Formula, Symmetry, System, experiment, Method, Remark, Volume [Å³/atom]
Al2Ga3P2Sb3, "I-4m2, tetragonal", -, -, DFT-r2SCAN, -, 25
AuBiTe, "C2/c, monoclinic", -, -, PET-MAD-S 1.6+D3(BJ) (machine-learned potential), doubtful: it relaxed to a cell whose proportions differ from the given one's by over 8%, 27
NbSe4Y, "I4_1/a, tetragonal", -, -, DFT-HSE06, -, 26
C3Lu2Re2, "C2/m, monoclinic", -, -, DFT-PBEsol, -, 13
Ag3In2, "Fddd, orthorhombic", -, -, DFT-PBEsol, -, 19
CGeSi6Sn4, "P1, triclinic", -, -, DFT-r2SCAN, -, 22
BaFe4O7, P63/m, +2.25% uniaxial strain along [1-100], unstrained BaFe4O7 (P63/m): volume 13.27 Å³/atom (diffraction), DFT-PBEsol, not the ground state; doubtful, 12
Sr2NbN3, C2/c, -, -, DFT-r2SCAN, -, 18